First-principles data

formula & space group & system & measured & method & average volume per atom [Å^3/atom] \\
\hline
rutile stannic oxide & P42/mnm, No. 136 & biaxially strained by -4.5% in the (001) plane & unstrained SnO2 (P42/mnm): volume 11.97 Å³/atom (diffraction) & LDA & 11.1 \\
defect chalcopyrite HgAl2Se4 & I-4 & - & volume 24.99 Å³/atom (diffraction) & PET-OMAD-S+D3(BJ) (machine-learned potential) & 24.1 \\
KTaO3 & Pm-3m & -0.75% biaxial strain in the (001) plane & unstrained KTaO3 (Pm-3m): volume 12.69 Å³/atom (298 K, diffraction) & PET-MAD-S 1.6 (machine-learned potential) & 12.6 \\
face-centered cubic titanium & - & at 8 GPa & Ti (P63/mmc) at ambient pressure: volume 17.66 Å³/atom (diffraction) & MEAM (force field) & 16.5 \\
GaB2N2P & P3m1 & - & - & PET-OMat-S (machine-learned potential) & 9.9 \\
CaF2-type nickel disilicide & - & at 20 GPa & NiSi2 (Fm-3m) at ambient pressure: volume 13.17 Å³/atom (diffraction) & GFN1-xTB (tight binding) & 12.9 \\
alpha-thallium metal & - & at 2 GPa & Tl (P63/mmc) at ambient pressure: volume 28.57 Å³/atom (297 K, diffraction) & GGA-PBE & 29.5 \\
Nb2MoB6 & R-3m & - & - & GGA-PBE & 9.1 \\
B2 W0.5Mo0.5 & Pm-3m, No. 221 & - & - & revPBE & 16.0 \\
caesium auride & Pm-3m, No. 221 & uniaxially strained by -3.6% along [001] & unstrained CsAu (Pm-3m): volume 38.60 Å³/atom (293 K, diffraction) & GGA-PBEsol & 35.8 \\
D022 TaAl3 & I4/mmm & - & volume 15.75 Å³/atom (293 K, diffraction) & GGA-PBE & 15.9 \\
aluminium arsenide & - & uniaxially strained by +1.6% along [001] & unstrained AlAs (F-43m): volume 22.67 Å³/atom (diffraction) & GFN1-xTB (tight binding) & 21.8 \\